Calculated properties

Formula, Symmetry, System, Functional, Volume [Å³ per atom], lab value
GaAlNSb, P3m1, -, DFT (PBE), 19, -
CdMn4S5, R-3m, (0001) in-plane biaxial strain of -0.75%, MACE-MPA-0 (machine-learned potential), 18, -
AgCuIn4, I422, uniaxially strained by +2% along [001], DFT (PBEsol), 21, -
Cs2Pb2ClBr5, Fmm2, (010) in-plane biaxial strain of -0.8%, DFT (PBEsol), 38, -
AlB2-type niobium diboride, -, (0001) in-plane biaxial strain of +1.2%, DFT (PBEsol), 9, -
NaAgO, F-43m, (001) in-plane biaxial strain of +2%, PET-MAD-S 1.6 (machine-learned potential), 15, unstrained NaAgO (I-4m2): volume = 17.37 Å³/atom (diffraction)
Pd, Fm-3m, at 20 GPa, LAK, 15, Pd (Fm-3m) at ambient pressure: volume = 14.71 Å³/atom (diffraction)
AgInSn2, P-6m2, uniaxially strained by -1% along [11-20], PET-OMat-S (machine-learned potential), 27, -